First-principles data

BaCe4Rh5 (Cmcm), (010) surface by DFT-PBE -> workfunction 2.01 eV
NiPdF<sub>4</sub> (Cmmm, no. 65) by DFT-r2SCAN -> net magnetization 0.00 Bohr magnetons per atom
InSbO<sub>4</sub> (P-42<sub>1</sub>m, no. 113) by DFT-HSE06 -> theoretical bandgap energy 2.26 eV
Ta<sub>2</sub>NbBi (001) surface (P4/nmm, no. 129) by r2SCAN+rVV10 -> surface energy per unit area 0.30 J m-2
AlN: AlN with 1 C, 1 Si and 2 H added, and 1 Al and 1 N removed, structure f61af8 by PBEsol -> net change in energy since the start -0.04 eV
HfNBr (Pmmn) by r2SCAN+rVV10 -> theoretical density 7.18 g cm⁻³, energy above the lowest-energy combination of other phases 22 meV atom⁻¹, cohesive energy (E<sub>coh</sub>) 6.25 eV per atom
ThTlPb<sub>4</sub> (P4/mmm, no. 123) by r2SCAN+rVV10 -> net magnetization 0.00 Bohr magnetons per atom
Ba(OH)<sub>2</sub> (C2, no. 5) by r2SCAN+rVV10 -> mean atomic volume 13.4 A^3/atom; vs lab value: Ba(OH)2 (P21/c): volume 12.54 Å³/atom (295 K, diffraction)